Computed values

LiLu3Na2S6 [C2/m, monoclinic] by r²SCAN => average distance from Li to its 6 nearest neighbors 2.810 Å, average distance from Na to its 6 nearest neighbors 2.843 Å
AgIr2Mg3 [P4/mmm, tetragonal] by SevenNet-l3i5 (machine-learned potential) (remark: without LO-TO splitting) => highest-frequency Γ mode without LO–TO splitting 353 cm⁻¹
CaMg3Sr2 [P4/mmm, tetragonal] by HSE (remark: doubtful: it includes the strain energy of another functional's geometry) => formation energy from the elements -0.05 eV/atom
Ag2CuPt3 [P-3m1, trigonal] by PET-MAD-S 1.6 (machine-learned potential) => C44 28.89 GPa, isotropic Poisson ratio (VRH) 0.357, longitudinal wave velocity of the polycrystalline aggregate 3.934 km s⁻¹, polycrystalline shear wave velocity 1.857 km s⁻¹, elastic-constant Debye temperature TD 250.7 K
AuInSn2 [I-4m2, tetragonal], in the AuAg2In lattice by GGA-PBEsol (remark: without LO-TO splitting) => highest-frequency Γ mode without LO–TO splitting 219 cm⁻¹
CoCrNi3 [Cm, monoclinic] by r²SCAN => mean atomic volume 10.9 Å3/atom
TaNbV2C2 [P3m1] by LDA+SOC (remark: doubtful: it includes the strain energy of another functional's geometry) => formation energy from the elements -0.47 eV/atom
ordered Sn0.5Ge0.5S0.5Se0.5 [R3m, rhombohedral], (0001)-plane biaxial strain: +3% by GGA-PBEsol => mean atomic volume 23.3 Å3/atom
AgCl6Cs2Ir [P-3m1, trigonal] by HSE (remark: without LO-TO splitting) => highest-frequency Γ mode without LO–TO splitting 313 cm⁻¹
AlBiCsH [P3m1, trigonal] by r²SCAN+D3(BJ)-ATM => calculated VBM–CBM gap 1.00 eV
SiSSe [Cmmm] by r²SCAN+D3(BJ) => mean atomic volume 24.7 Å3/atom
Cu2NiO4Si [P2/m, monoclinic], +1.6% axial strain in the [001] direction by r²SCAN+SOC => net spin moment 0.25 Bohr magnetons per atom
Cu3S3TaTe [R3m, rhombohedral] by PET-MAD-S 1.6 (machine-learned potential) => C44 31.59 GPa, isotropic Poisson ratio (VRH) 0.246, longitudinal wave velocity of the polycrystalline aggregate 3.604 km s⁻¹, polycrystalline shear wave velocity 2.092 km s⁻¹, elastic-constant Debye temperature TD 246.4 K
CoKSe2 [R3m, rhombohedral] by ωB97X => calculated VBM–CBM gap 5.61 eV
half-Heusler ScPtSb [F-43m] by sX-LDA => calculated min. direct gap 1.280 eV
FeGeRuZr [F-43m, cubic] by HSE => C44 123.5 GPa, isotropic Poisson ratio (VRH) 0.262, longitudinal wave velocity of the polycrystalline aggregate 6.368 km s⁻¹, polycrystalline shear wave velocity 3.615 km s⁻¹, elastic-constant Debye temperature TD 493.4 K
MgPb4S3Se2 [I4mm, tetragonal] by PET-OMAD-S (machine-learned potential) => lowest zone-center optical phonon frequency (negative if imaginary) 20.79 cm⁻¹
C2InPdTi4 [P-6m2, hexagonal], in the Ti4CuInC2 lattice by DFT-LDA => calculated VBM–CBM gap 0.00 eV
CaCu4Sn [F-43m, cubic] by r²SCAN => formation energy from the elements -0.21 eV/atom
ordered Ru2Ge0.5Si0.5 [P4/mmm, tetragonal] by r²SCAN-L => mean density of states in a window of roughly ±0.2 eV centred on EF 1.322 states/eV per atom
AgKSe [P4/nmm, tetragonal], shear strain of +5.4% between the [001] and [110] directions by PET-OMAD-S (machine-learned potential) => lowest zone-center optical phonon frequency (negative if imaginary) 46.29 cm⁻¹
ordered SnS0.25Se1.75 [P3m1, trigonal] by DFT-LDA (remark: doubtful: it includes the strain energy of another functional's geometry) => formation energy from the elements -0.33 eV/atom
gallium(III) phosphide [P63/mmc, hexagonal], at 2 gigapascals by mBEEF => mean atomic volume 16.4 Å3/atom [observed: GaP (F-43m) at ambient pressure: volume 20.24 Å³/atom (diffraction)]
LaNbO6PbZn [R3, rhombohedral] by r²SCAN => mean atomic volume 13.1 Å3/atom
HgO2Rb2 [I4/mmm, tetragonal], (110)-plane biaxial strain: -3% by GGA-PBEsol => strain energy Es 11.91 meV atom⁻¹, half-trace of the in-plane stress tensor (compression negative) -2.717 GPa
VAu3 [P4/mmm] by HSE (remark: not the ground state; doubtful; without LO-TO splitting) => highest-frequency Γ mode without LO–TO splitting 245 cm⁻¹
ordered In0.5Ga0.5At3 [C2, monoclinic] by optB86b-vdW (remark: doubtful: it includes the strain energy of another functional's geometry) => formation energy from the elements -0.47 eV/atom
Cl6RbSbSr [P312, trigonal] by r²SCAN+rVV10 => calculated VBM–CBM gap 3.79 eV
AgCd2Sc [Fm-3m, cubic], (111)-plane biaxial strain: -0.8% by HSEsol => mean density of states in a window of roughly ±0.2 eV centred on EF 0.361 states/eV per atom, average band velocity magnitude at EF 6.874 10⁵ m/s, strain energy Es 1.484 meV atom⁻¹, half-trace of the in-plane stress tensor (compression negative) -1.616 GPa
LuNb2O8Y [I-4, tetragonal] by SevenNet-l3i5 (machine-learned potential) => formation energy from the elements -3.10 eV/atom
In2ScZn [P4/mmm, tetragonal] by rMS-RPBEl => mean atomic volume 20.7 Å3/atom
Al3Hf2Ru [R-3m, rhombohedral] by GGA-PBEsol => lowest zone-center optical phonon frequency (negative if imaginary) 100.7 cm⁻¹, ab-plane electron-phonon resistivity at 300 K 59.97 micro-ohm cm, phonon-induced electrical resistivity in the c direction at 300 K 33.88 micro-ohm cm, electron-phonon coupling constant λ 0.583, electronic mean free path at T = 300 K 3.084 nm